Calculated properties

Y2CuGe3 (Pmm2) by r2SCAN → mean Bader basin volume V_Bader of Y 16.3 Å^3, mean Bader basin volume V_Bader of Cu 18.1 Å^3, mean Bader basin volume V_Bader of Ge 23.1 Å^3
C₁₇H₁₃BrClNO (No. 2) by r2SCAN+rVV10 shifted to the HSE06 gap → n(589 nm) at 35° from the a axis 1.76, n (λ = 589 nm, E at 22° to c) 1.91, index of refraction at 589 nm along a principal axis tilted 37° from b 2.21
PuClF2 (Cmcm) by r2SCAN → shortest Pu–F bond length 2.41 Å, shortest Pu–Cl bond length 2.82 Å
Sr₂InTaO₆ (No. 225) by r2SCAN → incompressibility 166 GPa
Bi₂Cu₂HfO₄Se₂ (No. 139) by r2SCAN shifted to the HSE06 gap+SOC → n(0) 3.32, clamped-ion dielectric permittivity ε(∞) 11.0, real refractive index (589 nm) 3.78, long-wavelength refractive-index anisotropy 0.027, double refraction for 589 nm light 0.045, energy at which direct absorption first reaches 1 per micrometre 1.26 eV
LaAg₂TeO₆ (No. 14) by r2SCAN → mean atomic volume 13.7 A^3/atom
FeCu₂Al₃ (No. 65) by r2SCAN → shortest Fe–Al bond length 2.49 Å, shortest Cu–Al bond length 2.51 Å
MnAsO4 (Cmmm) by r2SCAN+U → mean atomic volume 10.1 A^3/atom; vs experiment: MnAsO4 (P21/c): volume 11.89 Å³/atom (293 K, diffraction)
RbAgZrSe₃ (No. 11) by r2SCAN+rVV10 → m_h* (∥ b) 0.33 m₀, m_h* along [101] 1.1 m₀, effective mass of holes at an angle of 8° to [10−1] 15 m₀
Ca₃Zn₂Sn₄ (No. 12) by r2SCAN → unscreened free-carrier plasma energy ħω_p 2.85 eV, minimum Drude plasma frequency over polarization directions 1.95 eV, lowest plasmon frequency 12.75 eV, solar absorptance of an opaque sample 48 %, VLT (10 nm film) 17 %, hyperbolic window width 0.02 eV
AuZn5Ga2 (Cm) by r2SCAN → Fermi-level density of states 0.27 per eV per atom
C₄HCl₂NO₂ (No. 14) by HSE06 → calculated minimum direct energy gap 3.28 eV, calculated fundamental gap including spin–orbit effects 3.25 eV
Cu4O(AsO4)2 (P-1) by r2SCAN+U → net spin moment 0.00 μB per atom
TiNb₃Al₄ (No. 31) by r2SCAN → reflectivity at 450 nm 52 %, reflectivity at 550 nm 53 %, reflectivity at 633 nm 55 %, reflectivity at 650 nm 55 %
Tl₂NpTa₃O₁₂ (No. 166) by r2SCAN → in-plane (ab) hole effective mass 3.5 m₀, hole effective mass along the c axis 1.2 m₀
CaYCu4 (Imm2) by r2SCAN → nearest-neighbour spacing d(Cu–Cu) 2.47 Å, shortest Y–Cu bond length 2.92 Å, shortest Ca–Cu bond length 2.96 Å